PET-OMAD-S (machine-learned potential) gives PtHgSeTe (No. 123) a lowest q = 0 optical phonon frequency ν_opt (minus sign if imaginary) of 23.20 cm^-1.
GGA-PBEsol predicts that MgSnN₂ (magnesium tin nitride) (No. 160) (at 3 GPa) has a theoretical bandgap of 0.00 eV. In experiments on MgSnN2 (alloy, Fm-3m) at ambient pressure, the band gap is 2.3 eV.
GGA-PBE gives a sheet of MoTe₂ (molybdenum ditelluride) a conduction band minimum below the vacuum level of 3.78 eV.
GGA-PBEsol predicts that WCo6 (I4/mmm) has a N(E) within ~0.2 eV of E_F of 1.177 states/eV per atom, a spin polarisation near the Fermi level of -54.85 % and a max. atomic spin moment m_s of 1.635 Bohr magnetons.